Computed values

formula, space group, method, remark, net moment [μB/atom], experimental value
NaAlGeTe4, I-4, r2SCAN+rVV10, -, 0.00, -
Pa3Co20B6 (protactinium cobalt boride), Fm-3m, DFT (r2SCAN), -, 0.60, -
Gd4Cr4SiO20, I41/a, DFT (r2SCAN), the magnetic order is undecided, 0.00, -
Sr7ZnMn16F48 (strontium zinc manganese fluoride), P31m, hybrid DFT (HSE06), the magnetic order is undecided, 0.56, -
Ta2WC2 (tantalum tungsten carbide), Immm, DFT (r2SCAN), -, 0.00, -
Fe2P (iron phosphide), P-62m, DFT (r2SCAN), -, 1.05, "saturation moment per atom = 0.9567 μB (hexagonal Fe2P type, magnetisation)"
Ti2NbMo2ReRu, Pnma, DFT (r2SCAN), -, 0.00, -
K2PtTe2 (potassium platinum telluride), Immm, DFT (r2SCAN), -, 0.00, -